According to optB88-vdW, hafnium ditelluride (HfTe2) [P-3m1] (remark: without LO-TO splitting) has a highest Γ-point phonon frequency of 165 cm-1. According to EAM (force field), alpha-Zr [P63/mmc] (at 8 GPa) has an average volume per atom of 21.8 Å³/atom. Experiment gives Zr (P63/mmc) at ambient pressure a volume of 23.28 Å³/atom (diffraction). According to PBEsol, half-Heusler TiNiSi has a calculated E_g (direct) of 1.290 eV. According to PET-OMAD-S (machine-learned potential), tantalum pentoxide (Ta2O5) [Cmmm] (biaxially strained by +0.8% in the (001) plane) has an average volume per atom of 14.0 Å³/atom. Measurements on unstrained Ta2O5 (Pmmm) find a volume of 12.73 Å³/atom (diffraction). According to r2SCAN+rVV10, ReSSe [P-6m2] has a DOS within ~0.2 eV of E_F of 0.824 states/eV per atom. At the PBE level, LiNiOS [R3m] (at 16 GPa) shows an average volume per atom of 10.0 Å³/atom. At the r2SCAN level, ordered NbAs0.25P0.75 [Pmm2] (biaxially strained by +2% in the (001) plane) shows a DOS within ~0.2 eV of E_F of 0.134 states/eV per atom, a ΔE vs. the undeformed cell of 14.29 meV/atom and an average in-plane stress (σ_xx + σ_yy)/2 (tensile > 0) of 7.056 GPa. At the GFN1-xTB (tight binding) level, Pb3SnTe4 [P4/mmm] shows an average volume per atom of 28.9 Å³/atom. According to HSE06@PBE, Sn5ZnO6 [Pmm2] (-2% [010] uniaxial strain) has a calculated E_g of 0.42 eV. According to PBEsol, Zn4HfSnO8 [P2/m] has an electron effective mass m* of 0.24 m_0. According to PBE, LiFe6Ga4 [R-3m] (biaxially strained by -1.5% in the (0001) plane) has a net spin moment of 1.07 Bohr magnetons per atom. According to PBEsol, Mg4TiSnO8 [F-43m] has a crystallographic density D_x of 4.262 g/cm3, an average nearest-neighbor distance of 1.947 Å, a lattice parameter a of 8.483 Å and an average distance from the Ti site to its 4 nearest neighbors of 1.849 Å. According to PBEsol, Zn2SnGeN4 [Pc] (-1% [100] uniaxial strain) has a ΔE vs. the undeformed cell of 1.094 meV/atom and a uniaxial stress (tension positive) of -2.700 GPa. According to PBE+D3(BJ), B4N3P [P3m1] (remark: doubtful: the cell may not be fully relaxed) has an average volume per atom of 11.4 Å³/atom. According to PBE, TaVMoC2 [R3m] (+3% [1-100] uniaxial strain) has a DOS within ~0.2 eV of E_F of 0.664 states/eV per atom, a ΔE vs. the undeformed cell of 10.40 meV/atom and a uniaxial stress (tension positive) of 9.710 GPa. According to r2SCAN+rVV10, 4H-SiC [P63mc] (remark: doubtful: it includes the strain energy of another functional's geometry) has an enthalpy of formation of -0.36 eV/atom. When SiC (P63mc) is measured, the formation enthalpy is -66.6 kJ/mol, or -0.345 eV/atom (4H).